Calculated properties

1. Nb4FeP (space group P4/nbm): r2SCAN bulk modulus B_0 195 GPa
2. La₅SSb₄ (space group R3̄m): r2SCAN bulk modulus B_0 59 GPa
3. HfSbTe (space group Immm): r²SCAN+rVV10 bulk modulus B_0 86 GPa
4. Sr2GaPS5 (space group Pnma), no spin: r²SCAN+rVV10 bulk modulus B_0 37 GPa
5. MnNi₆Zn (space group P4/mmm): r2SCAN bulk modulus B_0 192 GPa
6. LaZn2PN4 (space group I-42m): r²SCAN+rVV10 bulk modulus B_0 171 GPa
7. ScZnAl (space group P63/mmc): r2SCAN bulk modulus B_0 87 GPa
8. Sr3CaSi4O12 (space group C2): r2SCAN bulk modulus B_0 93 GPa
9. Gd₂O₄Sr (space group Pnma): r2SCAN bulk modulus B_0 107 GPa
10. AgCuSe₂ (space group C2/m): r²SCAN+rVV10 bulk modulus B_0 48 GPa
11. zinc-blende MgSe (space group F-43m): r2SCAN bulk modulus B_0 50 GPa; vs experiment: MgSe (Fm-3m): bulk modulus 62.8 GPa (powder, energy-dispersive X-ray diffraction under pressure)
12. CoGa₂Sm₃ (space group Pnma): r2SCAN bulk modulus B_0 52 GPa